Computed values

crystal  symmetry  measured  method  theoretical energy band gap [eV]
MgFeGaO4  P4122  -  hybrid DFT (HSE06)  3.2
BeZnSn₂As₄  I4̄, No. 82  -  hybrid DFT (HSE06)  1.2
Sr2ZnS3  Pnma  -  DD-r2SCANH with spin-orbit coupling  4.0
Zn2TaN3  Cmc21  Zn2TaN3 (alloy, P63mc): band gap 2.4 eV (film, UV-Vis absorption)  DD-r2SCANH with spin-orbit coupling  3.8
La₂Pd₂O₅  P4₂/m, No. 84  -  DD-r2SCANH with spin-orbit coupling  2.9
marcasite RuP₂  -  band gap 1.0 eV (powder, 300 K, handbook value)  hybrid DFT (HSE06)  1.1
Y₆Ir₅  C2/m, No. 12  -  r2SCAN+rVV10  0.0
Mg₃WN₄  Pmn2₁, No. 31  -  evGW0  5.4